1. sodium bismuth sulfide NaBiS2 [No. 166]: HSE calculated energy band gap 2.1 eV [experiment: NaBiS2 (alloy, Fm-3m): band gap 1.4 eV (nanostructure, optical absorption)]